| Compound | Symmetry | Case | Method | Remark | Result | experimental value |
|---|---|---|---|---|---|---|
| CdHgZnS3 | P3m1 | (11-20) surface, 8.2 Å film | revPBE | - | ionization energy 5.82 eV | - |
| Ni₂SSe | P4mm, #99 | two-dimensional (2D) nanosheet, 5-layer slab | rev-vdW-DF2 | doubtful | cleavage energy 0.58 J/m² | - |
| rock-salt RbF | Fm-3m | (001) surface, 17.2 Å film | SCAN | - | conduction band minimum below the vacuum level 0.34 eV | - |
| Mo₂SSe₂Te | P3m1, #156 | substitutional Br impurity at the Se site (site 2 of 2), 25% Br doping | rev-vdW-DF2 | - | unit-cell edge length a 3.322 Å; c 13.32 Å; doped-site bond distance d_avg, averaged over the 3 nearest neighbours 2.711 Å; volume change per atom 1.370 % | - |
| InGa5Se6 | Cm | sheet, 2 layers | HSE06@PBE | doubtful | conduction band minimum below the vacuum level 3.68 eV | - |
| MoTiC₂ | R-3m, #166 | substitutional B impurity at the C site, 1 out of 14 | r²SCAN | - | unit-cell edge length a 3.061 Å; c 15.18 Å; doped-site bond distance d_avg, averaged over the 6 nearest neighbours 2.202 Å; volume change per atom 0.589 % | - |
| CoFe | Amm2 | (010) surface, 6.0 Å film | GGA-PBE | - | surface energy γ 2.29 J/m² | - |
| Co₃Rh₃MoTi | P4mm, #99 | substitutional Ru impurity at the Co site (next to 4 Co, 4 Mo and 4 Rh), 1 out of 12 | GGA-PBE | doubtful: it includes the strain energy of another functional's geometry | substitution energy E_sub 0.10 eV | - |
| orthorhombic ZnSiN2 | Pna21 | (010) surface, 15.8 Å film | PET-MAD-S 1.6 (machine-learned potential) | - | surface energy γ 2.15 J/m² | - |
| MgCdTe₂ | P3m1, #156 | - | DFT-LDA | - | calculated energy gap 1.38 eV | - |
| GaAlNAs | P3m1 | (11-20) surface, 3.6 Å film | PET-OMat-S (machine-learned potential) | - | surface energy γ 0.04 J/m² | - |
| NaNO₂ | Imm2, #44 | (010) face, 11.0 Å thick | GGA-PBE | - | surface energy γ 0.31 J/m² | - |
| TbYGa4 | P6/mmm | neutral Y-on-Tb antisite, 24-atom cell | GGA-PBEsol | - | net μ_spin per cell 17.69 μ_B; maximum atom-resolved spin moment 5.899 μ_B | - |
| Co₃Ge₂ | P-6m2, #187 | (11-20) face, 5.8 Å thick | GGA-PBE | - | workfunction 4.78 eV | - |
| GaInAsSb | R3m, #160 | substitutional Sn impurity at the Sb site, 1 out of 7 | GGA-PBEsol | doubtful: it includes the strain energy of another functional's geometry | substitution energy E_sub 0.59 eV | - |
| IrCuAl4 | R-3m | Pt substituting for Ir, 1 in 4 | r²SCAN | - | substitution energy E_sub -0.53 eV | - |
| SrRh2Ge2 | I4/mmm | (101) surface, 3.9 Å film | GGA-PBE | - | workfunction 4.42 eV | - |
| Ga2AlBP4 | Cm | - | DFT-LDA | doubtful: it includes the strain energy of another functional's geometry | enthalpy of formation -0.32 eV/atom | - |
| PtZrGe₂ | Pmma, #51 | - | DFT-LDA | - | density of states N(E) averaged over approximately EF ± 0.4 eV 0.499 states/eV per atom | - |
| VTi₂HfO₈ | P2/m, #10 | - | DFT-LDA | doubtful: it includes the strain energy of another functional's geometry | enthalpy of formation -3.48 eV/atom | - |
| In₂AsP | P3m1, #156 | - | PBEsol0 | - | calculated energy gap 1.54 eV | - |
| Ga₂TeSe | R3m, #160 | substitutional Sn impurity at the Ga site (next to 1 Ga and 3 Se), 1 out of 14 | PBE+D3(BJ) | - | calculated maximum gap around the Fermi energy 0.228 eV; calculated electronic gap between occupied and empty levels 0.000 eV | GaTe0.5Se0.5 (alloy, monoclinic, C2/m): band gap = 1.8 eV (nanostructure, photoluminescence) |
| Ag₃Ni | Pm-3m, #221 | (111) face, 4.5 Å thick | EAM (force field) | - | surface energy γ 1.01 J/m² | - |
| NbTi₃CN₃ | R3m, #160 | substitutional O impurity at the N site (site 2 of 3), 16.7% O doping | GGA-PBE | - | density of states N(E) averaged over approximately EF ± 0.4 eV 0.466 states/eV per atom | - |
| WN | P6₃mc, #186 | (10-10) face, 5.0 Å thick | r²SCAN+SOC | - | calculated energy gap 0.00 eV | - |
| ZrHf₃O₈ | I-42m, #121 | substitutional Bi impurity at the Hf site (site 1 of 2), 1 out of 6 | RPBE | - | net μ_spin per cell 1 μ_B; maximum atom-resolved spin moment 0.128 μ_B | - |
| HfZrCN | R3m | (11-20) surface, 9.7 Å film | GGA-PBEsol | - | average nearest-neighbor distance ⟨dNN⟩ 2.191 Å; vertical distance between the film's topmost and bottommost nuclei 8.074 Å; shortest nearest-neighbor distance 2.116 Å | - |
| Sn₂SiGe₃ | P3m1, #156 | substitutional Ga impurity at the Sn site (next to 3 Ge and 1 Si), 1 out of 8 | GGA-PBEsol | - | density of states N(E) averaged over approximately EF ± 0.4 eV 0.149 states/eV per atom | - |
| cubic perovskite TiLaO₃ | - | - | r²SCAN | - | volume 12.2 Å³/atom | volume = 12.05 Å³/atom (diffraction) |
| Ni₃Pd | Pmmn, #59 | (100) face, 8.3 Å thick | DFT-LDA | - | magnetic moment per atom 0.58 μ_B/atom | - |
| Al₃NPAs | P3m1, #156 | (11-20) face, 3.7 Å thick | GGA-PBEsol | - | conduction band minimum below the vacuum level 3.90 eV | - |
| Cd2ZnS3 | C2 | (100) surface, 18.0 Å film | r²SCAN | - | surface energy γ 0.48 J/m² | - |